Calculated properties

HfZrN2I2, sheet by DFT (LDA) => computed band-gap energy 0.68 eV
2H-gallium arsenide, P = 2 GPa by DFT (r2SCAN) => V/N 22.2 Å3/atom; vs expt.: GaAs (F-43m) at ambient pressure: volume = 22.59 Å³/atom (diffraction)
Mo1 Si4 Ti2 Zr1 (Pm), uniaxial [100] strain of +3.6% by DFT (LDA) => V/N 14.9 Å3/atom
Co1 Fe3 Ni1 Pt1 (P4mm), +1% (001) biaxial strain by DFT-PBEsol => a-axis lattice constant 2.667 Å, c lattice constant 9.985 Å, crystal density 11.23 g cm⁻³, mean nearest-neighbor separation 2.473 Å, smallest first-neighbour distance of nickel 2.461 Å, largest Ni–ligand distance in the first coordination shell 2.667 Å
Hf1 Nb2 O9 Pb3 (Cmmm) by DFT-PBEsol => a-axis lattice constant 5.767 Å, lattice constant b 17.16 Å, c lattice constant 4.060 Å, crystal density 9.339 g cm⁻³, mean nearest-neighbor separation 2.182 Å, smallest first-neighbour distance of lead 2.810 Å
B20 manganese monosilicide (P2_13), -0.5% (001) biaxial strain by DFT-PBE => magnetic moment per atom 0.47 Bohr magnetons per atom; vs expt.: unstrained MnSi (P213): saturation moment per atom = 0.2 μB (magnetization measurement)
magnesium silicon nitride (MgSiN2) (P3m1) by revPBE => computed band-gap energy 1.40 eV; vs expt.: MgSiN2 (Pna21): band gap = 5.6 eV (X-ray emission and absorption)
Ge2 O6 Sn1 Zr1 (R3m), +2% (10-10) biaxial strain by DFT (LDA) => computed minimum direct band gap 2.702 eV
Mn1 O3 V1 (R3c) by rev-vdW-DF2 (remark: doubtful: it includes the strain energy of another functional's geometry) => ΔEf -2.10 eV/atom
N1 Na2 Nb1 O6 (R32), P = 5 GPa by HSE06@PBE => computed minimum direct band gap 3.748 eV
Ba2 O5 W1 (Pnma), lattice fixed to that of Sr2WO5 by DFT-PBEsol => computed band-gap energy 2.78 eV; vs expt.: unstrained Ba2 O5 W1 (Pnma): band gap = 3.9 eV (powder, UV-vis diffuse reflectance)
WS2 (P63/mmc), +1.6% biaxial strain in the (0001) plane, other dimensions held by GFN1-xTB (tight binding) => strain energy per atom 6.430 meV atom⁻¹, average in-plane stress (tensile positive) 3.659 GPa
ordered SnS0.5Se0.25Te0.25 (Pm), lattice fixed to that of Ge4S2SeTe by DFT (LDA) => density of states within about 0.2 eV of the Fermi energy 0.079 states/eV per atom
C1 Si6 Sn1 (P-42m) by DFT-PBE => incompressibility 90 GPa
Tl6MnGe2F18 (P-3m1) by DFT (r2SCAN) => maximum atom-resolved spin moment 2.810 μB
WMoN2 (P-3m1), +0.5% uniaxial strain along [0001] by rSCAN => density of states within about 0.2 eV of the Fermi energy 0.425 states/eV per atom, avg. Fermi velocity vF 7.577 10⁵ m/s